At the HSE06 level, tetragonal GaAgSe$_{2}$ in No. 84 (using the AuGaSe$_{2}$ cell parameters) shows a calculated E$_{g}$ of 3.42 eV. In experiments on unstrained GaAgSe2 (I-42d), the band gap is 1.7 eV (optical absorption edge).
At the SevenNet-l3i5 (machine-learned potential) level, tetragonal CdSn$_{4}$S$_{4}$Te in No. 87 shows a heat of formation of -0.39 eV/atom.
At the PBEsol level, cubic In$_{4}$Cu$_{4}$La$_{3}$ in No. 217 shows a heat of formation of -0.31 eV/atom.
At the PET-MAD-S 1.6 (machine-learned potential) level, tetragonal ZnCuAgSiTe$_{4}$ in No. 82 shows an elastic stiffness c44 of 27.83 GPa, an isotropic Poisson ratio (VRH) of 0.325, a longitudinal sound velocity v$_{l}$ (polycrystalline) of 3.657 km/s, a polycrystalline shear wave velocity of 1.861 km/s and an elastic Debye temperature θ$_{D}$ of 203.8 K.